Calculated properties

RbLaO₂ (R-3m) by r²SCAN → cell volume per atom 19.8 Å³/atom; vs lab value: volume = 19.82 Å³/atom (diffraction)